Simulation summary

At the revPBE level, Ruddlesden–Popper Sr3Ti2O7 shows a lattice constant a of 3.962 Å and a c of 20.609 Å. Experiment gives it a = 3.9, c = 20.38 Å (Sr3Ti2O7 type). According to BEEF-vdW, A15 V3Ge (space group Pm-3n, cubic) has a lattice constant a of 4.766 Å. When it is measured, a = 4.769 Å (beta-W type (A15), X-ray diffraction). At the HSEsol level, tellurium(IV) chloride (space group C2/c, monoclinic) shows a lattice constant a of 17.808 Å, a b lattice parameter of 10.667 Å, a c of 15.973 Å and a ∠(a, c) of 116.28 °. According to BLYP, Y-211 (space group Pnma, orthorhombic) has a lattice constant a of 12.357 Å, a b lattice parameter of 5.759 Å and a c of 7.378 Å. Experimentally, BaY2CuO5 (Pnma) has a = 12.181, b = 5.658, c = 7.132 Å (diffraction, on the paper's own axes). According to r²SCAN+U, LiCrGe2O6 (space group P21/c) has a lattice constant a of 9.528 Å, a b lattice parameter of 8.738 Å, a c of 5.349 Å and a ∠(a, c) of 103.00 °. In the lab, it shows a = 9.792, b = 8.715, c = 5.335 Å (monoclinic pyroxene, low-temperature, 2 K, neutron powder diffraction, on the paper's own axes). At the revPBE level, L12 Fe3Pt (space group Pm-3m) shows a lattice constant a of 3.765 Å. Experimentally, Fe3Pt (Pm-3m) has a = 3.73 Å (L1_2 cubic). According to BEEF-vdW, wurtzite beryllium monoxide has a lattice constant a of 2.724 Å and a c of 4.423 Å. Measurements on BeO (P63mc) find a = 2.698 Å. At the optB86b-vdW level, Tl2CdSnSe4 (space group I-42m) shows a lattice constant a of 8.050 Å and a c of 6.912 Å. Experimentally, it has a = 8.049, c = 6.857 Å (polycrystal, powder X-ray diffraction).